Simulation summary

Ga2Al2NP3 (P3m1) by PBEsol -> formation enthalpy -0.44 eV atom⁻¹
ScHfCoNi (F-43m), +2.25% shear strain between [001] and [110] by PBEsol -> near-Fermi-level density of states (DOS, window half-width ≈ 0.2 eV) 0.848 states/eV per atom, Fermi velocity averaged over the Fermi surface 4.117 10⁵ m/s, energy relative to the unstrained structure 1.311 meV/atom, shear component of the stress tensor 1.251 GPa
Tl3VO4 (Imm2) by HSE06 -> theoretical E_gap 3.23 eV
SiF4 (I-43m), at 2 gigapascals by CHGNet 0.3.0+D3(BJ) (machine-learned potential) -> atomic volume 13.4 Å3/atom
TiRu2Ni (I-4m2) by GAM -> atomic volume 13.5 Å3/atom
MnAl2GeO6 (R3) by MACE-MPA-0 (machine-learned potential) -> Hill shear modulus 91.53 GPa, E_VRH 238.4 GPa, elastic stiffness coefficient c11 366.5 GPa, elastic stiffness coefficient c12 168.1 GPa, elastic stiffness coefficient c13 108.4 GPa, elastic stiffness coefficient c33 322.3 GPa
BaCaRuAlO6 (F-43m) by rVV10 (remark: not the ground state) -> near-Fermi-level density of states (DOS, window half-width ≈ 0.2 eV) 0.164 states/eV per atom, spin polarization near EF 42.96 %, maximum spin magnetic moment on a single atom 1.841 μB
ThCr2Si2-type BaRu2As2 by LDA -> theoretical E_gap 0.00 eV; vs lab value: band gap = 0 eV (metallic, no gap)
Zr3C4 (Immm) by SOGGA11 -> formation enthalpy -0.35 eV atom⁻¹
CrTiSiC3 (P3m1) by PBEsol -> near-Fermi-level density of states (DOS, window half-width ≈ 0.2 eV) 0.417 states/eV per atom, spin polarization near EF 13.09 %, Hill shear modulus 36.03 GPa, E_VRH 101.7 GPa, elastic stiffness coefficient c11 314.3 GPa, elastic stiffness coefficient c12 136.6 GPa
Ta2Ir5Fe (Amm2) by r2SCAN -> magnetization M 0.27 Bohr magnetons per atom
δ-Al3Ni2, shear strain of +4.5% between the [1-100] and [11-20] directions by LDA (VWN) -> near-Fermi-level density of states (DOS, window half-width ≈ 0.2 eV) 0.263 states/eV per atom
FeCoMnNi (P2/m) by SevenNet-l3i5 (machine-learned potential) (remark: not the ground state) -> formation enthalpy -0.01 eV atom⁻¹
RhMnNi2Se8 (C2/m), at 2 GPa by rVV10 (remark: not the ground state) -> atomic volume 19.3 Å3/atom
Pb2STe (I-42d) by HSE06 -> theoretical E_gap 1.06 eV
CS2 (P42/mnm), at 1 GPa by rVV10 -> CBM effective mass 0.89 m₀
ScPb2PO6 (P4/mmm) by PBEsol -> theoretical E_gap 0.66 eV
Mg7MnO8 (P4/mmm) by PBEsol -> maximum spin magnetic moment on a single atom 4.370 μB
AlGaS3 (Pmm2) by PET-OMAD-S (machine-learned potential) -> frequency of the lowest Γ-point optical mode (negative values denote imaginary frequencies) 33.66 1/cm
AgHS (Aem2) by rev-vdW-DF2 -> atomic volume 18.5 Å3/atom
Cd2SnPbP3As (P1), on the lattice of Cd2SnPbP3Sb by HSE06 -> theoretical minimum vertical band gap 0.151 eV
MgV2O4 (I41/amd) by r2SCAN -> magnetization M 0.00 Bohr magnetons per atom
MnGa2Al6 (P-62m) by r2SCAN -> formation enthalpy -0.02 eV atom⁻¹
Ti2Ni4AlGa (P4/mmm) by HSEsol (remark: doubtful: it relaxed to a cell whose proportions differ from the given one's by over 8%) -> atomic volume 12.2 Å3/atom
B1 CdO, (001) plane strained biaxially by +0.8% by LDA -> atomic volume 12.7 Å3/atom; vs lab value: unstrained CdO (Fm-3m): volume = 12.94 Å³/atom (diffraction)
LuGeNO2 (Imma) by r2SCAN -> atomic volume 10.6 Å3/atom
InTeO3H (P-1) by optB86b-vdW (remark: doubtful: it includes the strain energy of another functional's geometry) -> formation enthalpy -0.96 eV atom⁻¹
brownmillerite Sr2In2O5 (Ima2), uniaxial [010] strain of -0.5% by HSE06 -> theoretical minimum vertical band gap 2.346 eV, energy relative to the unstrained structure 0.194 meV/atom, applied uniaxial stress (σ > 0 for tension) -0.655 GPa
K2SrTa2O7 (I4/mmm), uniaxial [110] strain of -3% by PET-MAD-S 1.6 (machine-learned potential) -> atomic volume 14.2 Å3/atom; vs lab value: unstrained K2SrTa2O7 (I4/mmm): volume = 14.42 Å³/atom (diffraction)
TiAu4 (I4/m) by LAK (remark: doubtful: it includes the strain energy of another functional's geometry) -> formation enthalpy -0.17 eV atom⁻¹
HgMgTe2 (P3m1) by HSE06 -> optical absorption threshold at 10 per micron 2.023 eV, optical reflectance for 589 nm light 27.26 %, n at 589 nm 3.087, extinction coefficient k at 589 nm 0.523, n at 193 nm 1.818, extinction coefficient k at 193 nm 2.434
Hf4Ir3Au (Pm) by HISS -> theoretical E_gap 0.00 eV